First-principles data

## TmCuGe (P6$_{3}$mc)
DFT-r2SCAN results
remark: 4f levels left out
calculated band gap E$_{g}$: 0.00 eV

## RbBe2F5 (P31m)
DFT-HSE06 results
calculated band gap E$_{g}$: 9.17 eV

## Ba$_{2}$SnTcO$_{6}$ (P4/mmm)
DFT-HSE06 results
maximum atomic magnetic moment μ$_{max}$: 1.67 μ_B
μ_0M_s: 0.00 T
energy change from FM to the most stable non-FM ordering: -218 meV per magnetic atom

## CrTi$_{2}$O$_{5}$ (P2/m)
r2SCAN+U results
mean atomic volume: 10.7 Å3/atom
expt.: CrTi2O5 (C2/c): volume = 10.37 Å³/atom (diffraction)

## K$_{2}$PtP$_{2}$ (Cmcm)
DFT-PBE results
ρ: 4.37 g/cm3
crystal binding energy relative to isolated atoms: 3.19 eV/atom
DOS(E$_{F}$): 0.68 per eV per atom

## CdZn2SnTe4 (R3m)
r2SCAN+rVV10 results
mean atomic volume: 30.8 Å3/atom

## LuFe2Ge2 (I4/mmm)
DFT-r2SCAN results
ρ: 8.89 g/cm3
decomposition energy ΔE$_{d}$ (compound minus competing phases): -21 meV per atom
crystal binding energy relative to isolated atoms: 4.70 eV/atom
DOS(E$_{F}$): 0.32 per eV per atom

## HgBeF$_{4}$ (I4$_{1}$/amd)
r2SCAN+rVV10 results
mean atomic volume: 12.4 Å3/atom